Compound & Space group & System & Method & Remark & Result & measured \\
\hline
Co₅LaGe₃ & Pnma & - & r²SCAN & - & calculated energy band gap 0.00 eV & - \\
InCu₂S₃ & Cc & temperature: 300 & Boltzmann equation in r2SCAN+rVV10 & - & ⟨Γ/ω⟩ (phonon BTE, r2SCAN, 300 K) 1.08 %; proportion of κL due to wave-like phonon tunnelling at 300 K (Boltzmann equation, r2SCAN) 1.07 % & - \\
wurtsalt ZrZnN₂ & - & temperature: 300, mass of: N, mass: 4.0 & Boltzmann equation in r2SCAN, with N's mass set to 4 & - & relative coherence contribution to the lattice thermal conductivity at 300 K (BTE, r2SCAN, one element's mass changed) 1.98 %; four-phonon contribution to the total scattering rate of heat-carrying phonons at 300 K with one element's mass modified (BTE, r2SCAN) 8.9 %; phonon mean free path at 50% cumulative lattice thermal conductivity at 300 K (BTE, r2SCAN, one element's mass changed) 24.1 nm; r2SCAN phonon thermal conductivity in the a direction at 300 K from Boltzmann transport theory with one element's mass artificially altered 10.47 W m⁻¹ K⁻¹; b-axis lattice thermal conductivity at 300 K (BTE, r2SCAN) with the atomic mass of one element changed 10.47 W m⁻¹ K⁻¹; r²SCAN Boltzmann transport lattice thermal conductivity κ_lat along c at 300 K with an artificial mass for one element 8.69 W m⁻¹ K⁻¹ & - \\
Hf₂ScN₃ & C2/m & - & r²SCAN & - & E_f -2.05 eV/atom & - \\
NbTe2 & P63mc & gap: HSE06, wavelength: 365, period: 100, width: 30, height: 300 & Meep, on r2SCAN & a lower bound & wire-grid polarization extinction ratio (PER) at 365 nm 65.4 dB & - \\
GaV₃C₂ & P6₃/mmc & - & r2SCAN, intrinsic part, bands filled at 300 K & - & σSH (r2SCAN, spin ∥ spin current) 52 ħ/e S/cm; intrinsic spin Hall conductivity calculated with r²SCAN -168 ħ/e S/cm & - \\
Mg₄La₃Si₄ & Immm & - & r²SCAN & - & hyperbolic window width ΔE 0.00 eV; C*ab 4; CIE 1976 lightness (L*) 73; a* (CIE 1976 L*a*b*) -1; color coordinate b* -4; minimum plasma energy over polarizations 2.31 eV & - \\
MnIrBr6 & C2 & - & HSE06 & - & calculated energy band gap 0.06 eV & - \\
LiTaO2 & P63/mmc & - & BSE on r2SCAN & - & X-ray linear dichroism (XLD) at the oxygen K edge 1.28 Mb; Bethe-Salpeter exciton binding energy Eb of the first O 1s absorption peak 0.6 eV & - \\
In₃SbSe₂ & I4/mmm & (211) face & r2SCAN+rVV10 & - & surface energy γ 0.52 J/m^2 & - \\
La₅Te₇ & C2/m & - & r²SCAN & - & magnetization M 0.00 μB per atom & - \\
Fe₂HoSi₂ & I4/mmm & - & r²SCAN & - & shear elastic modulus 72 GPa; Young's modulus (Y) 183 GPa & - \\
ordered CdTe₀.₂Se₀.₈ & P3m1 & - & G0W0 with spin-orbit coupling & - & calculated energy band gap 0.78 eV & CdTe0.2Se0.8 (alloy, P63mc): band gap = 1.56 eV (film, optical absorption) \\
Co3Ni8 & C2/m & - & r²SCAN & - & E_f 0.00 eV/atom & - \\
orthorhombic PdSe₂ & Pbca & - & r²SCAN & - & atomic volume 23.1 A^3/atom & volume = 21.20 Å³/atom (diffraction) \\
Sr4PdCu3 & P-6m2 & - & r²SCAN & - & atomic volume 31.8 A^3/atom & - \\